{"compound": "Zn₂CdMgSe₄", "space_group": "Pm, No. 6", "system": "(001) plane strained biaxially by +1.6%", "method": "PET-MAD-S 1.6+D3(BJ) (machine-learned potential)", "V/N [Å^3/atom]": 25.1}
{"compound": "Sb₄S₃Se₃", "space_group": "Pmc2₁, No. 26", "system": "[001] axis strained uniaxially by +3.6%", "method": "PBE+D3(BJ)", "V/N [Å^3/atom]": 25.2}
{"compound": "CoSe", "space_group": "P63/mmc", "method": "r2SCAN meta-GGA", "V/N [Å^3/atom]": 14.4, "observed": "volume = 15.12 Å³/atom (diffraction)"}
{"compound": "SnSi₂C₃", "space_group": "I4̄m2, No. 119", "system": "(001) plane strained biaxially by -2.4%", "method": "DFT-LDA", "V/N [Å^3/atom]": 11.3}
{"compound": "ScBN₂", "space_group": "P3m1, No. 156", "method": "DFT (PBE)", "V/N [Å^3/atom]": 10.3}
{"compound": "4H-carborundum", "system": "initial space group P63mc", "method": "GFN1-xTB (tight binding)", "V/N [Å^3/atom]": 11.3, "observed": "SiC (R3m): volume = 10.33 Å³/atom (diffraction)"}
{"compound": "TaW₃Si₅", "space_group": "Cm, No. 8", "method": "DFT (PBEsol)", "V/N [Å^3/atom]": 14.4}
{"compound": "Mo₂S₃Se", "space_group": "Pmn2₁, No. 31", "system": "(010) plane strained biaxially by +3%", "method": "GFN1-xTB (tight binding)", "remark": "doubtful: it relaxed to a cell whose proportions differ from the given one's by over 8%", "V/N [Å^3/atom]": 19.4}
{"compound": "lithium iodide (LiI)", "space_group": "P6₃/mmc, No. 194", "method": "RPBE+D3", "V/N [Å^3/atom]": 27.1, "observed": "LiI (Fm-3m): volume = 27.00 Å³/atom (diffraction)"}
{"compound": "Re₂O₄Cl₅", "space_group": "P1, No. 1", "method": "r2SCAN+rVV10", "V/N [Å^3/atom]": 21.3, "observed": "volume = 22.82 Å³/atom (diffraction)"}
{"compound": "Ga₆SeS₅", "space_group": "Cm, No. 8", "method": "SevenNet-l3i5+D3(BJ) (machine-learned potential)", "V/N [Å^3/atom]": 22.1}
{"compound": "CoCuOSe", "space_group": "R3m, No. 160", "method": "PET-MAD-S 1.6 (machine-learned potential)", "V/N [Å^3/atom]": 13.9}
{"compound": "Al₄NiIr₂Co", "space_group": "I4mm, No. 107", "method": "SevenNet-l3i5 (machine-learned potential)", "remark": "doubtful: it relaxed to a cell whose proportions differ from the given one's by over 8%", "V/N [Å^3/atom]": 13.0}
{"compound": "HfSn2SiO8", "space_group": "Cmmm", "system": "+3% biaxial strain in the (001) plane", "method": "MACE-MPA-0 (machine-learned potential)", "V/N [Å^3/atom]": 11.9}
{"compound": "Zr₂HfSiO₈", "space_group": "Amm2, No. 38", "method": "r2SCAN meta-GGA", "V/N [Å^3/atom]": 10.8}
{"compound": "Al₆GaP₇", "space_group": "R3m, No. 160", "system": "[11̄00] axis strained uniaxially by +1%", "method": "revPBE", "V/N [Å^3/atom]": 21.4}